{"compound": "disilicon dinitride oxide (Si₂N₂O)", "space_group": "No. 36", "system": "(110) facet, 18.9 Å thick", "method": "HSE06@PBE", "conduction band minimum below the vacuum level [eV]": 2.50}
{"compound": "S6 Sn2 Ti1", "space_group": "No. 12", "system": "2D slab, 2 ML", "method": "PBE+D3(BJ)", "conduction band minimum below the vacuum level [eV]": 5.88}
{"compound": "ordered InSe₀.₅S₀.₅", "space_group": "No. 8", "system": "2D slab, layer count 1", "method": "PBE+D3(BJ)", "remark": "doubtful", "conduction band minimum below the vacuum level [eV]": 4.50}
{"compound": "iridium monosilicide (IrSi)", "space_group": "No. 198", "system": "(001) facet, 4.7 Å thick", "method": "DFT-r2SCAN", "conduction band minimum below the vacuum level [eV]": 4.74}
{"compound": "(100)-oriented ordered SnS₀.₅Se₀.₅ surface", "space_group": "No. 31", "system": "4.1 Å thick", "method": "DFT-PBEsol", "conduction band minimum below the vacuum level [eV]": 4.11}
{"compound": "strontium telluride (SrTe)", "system": "(001) slab, thickness ~13 Å, Ca replacing the outermost Sr atoms", "method": "DFT-r2SCAN", "conduction band minimum below the vacuum level [eV]": 2.85}
{"compound": "(112̄0)-oriented Ca1 Cd2 P2 surface", "space_group": "No. 164", "system": "8.5 Å thick", "method": "DFT-r2SCAN", "conduction band minimum below the vacuum level [eV]": 3.39}
{"compound": "zinc selenide (ZnSe)", "system": "(110) facet, 10.1 Å thick", "measured": "electron affinity = 4.12 eV ((110) face, photoemission ionisation energy minus band gap)", "method": "HSE06@PBE", "conduction band minimum below the vacuum level [eV]": 3.75}
{"compound": "lithium iodide (LiI)", "system": "(110) slab, thickness ~11 Å, Cl replacing the outermost I atoms", "method": "HSE06@PBE", "conduction band minimum below the vacuum level [eV]": 1.60}
{"compound": "rock-salt BaS", "space_group": "Fm-3m", "system": "(110) surface, 13.3 Å film", "measured": "BaS (cubic, Fm-3m): electron affinity = 0.84 eV (800 K)", "method": "WC", "conduction band minimum below the vacuum level [eV]": 2.09}
{"compound": "(010)-oriented Ge1 N4 Si2 surface", "space_group": "No. 11", "system": "7.4 Å thick", "method": "DFT-PBEsol", "conduction band minimum below the vacuum level [eV]": 4.89}
{"compound": "(001)-oriented B1 lead sulfide surface", "system": "9.0 Å thick", "measured": "PbS (Fm-3m): electron affinity = 4.6 eV (300 K)", "method": "DFT-r2SCAN", "conduction band minimum below the vacuum level [eV]": 3.32}
{"compound": "PbSnO2", "space_group": "P21/m", "system": "sheet, 2 layers", "method": "HSE06@PBE", "conduction band minimum below the vacuum level [eV]": 2.70}
{"compound": "2H-lead iodide", "space_group": "No. 164", "system": "2D slab, 3 ML", "method": "HSE06@PBE", "conduction band minimum below the vacuum level [eV]": 3.63}
{"compound": "CaCl2", "system": "(111) film, about 8 Å thick, with I for the outermost Cl", "method": "DFT-PBE", "conduction band minimum below the vacuum level [eV]": 2.96}
{"compound": "Pt1 S4 Sn1", "system": "2D slab", "method": "WC", "conduction band minimum below the vacuum level [eV]": 4.77}